Calculated properties

1. (11-20)-oriented Sn2SeTe surface (R-3m, #166), 4.3 Å thick layer: HSEsol theoretical smallest direct gap 1.598 eV
2. TiSiC2 (P3m1, #156): HSEsol theoretical smallest direct gap 1.634 eV
3. SnSi3Ge4 (Cm, #8), Ga substitutional on Si (GaSi) (next to 3 Ge and 1 Si), 8.33% Ga substitution: PBEsol lattice parameter a 13.44 Å, unit-cell edge length b 4.002 Å, c-axis lattice parameter 6.983 Å, avg. dopant–NN distance (4 neighbors) 2.455 Å, atomic volume change ΔΩ/Ω_0 0.331 %
4. rock-salt ScN (Fm-3m): SevenNet-0 (machine-learned potential) K_0 179 GPa; vs lab value: bulk modulus 221 GPa (powder, synchrotron XRD in a diamond anvil cell to 53.9 GPa)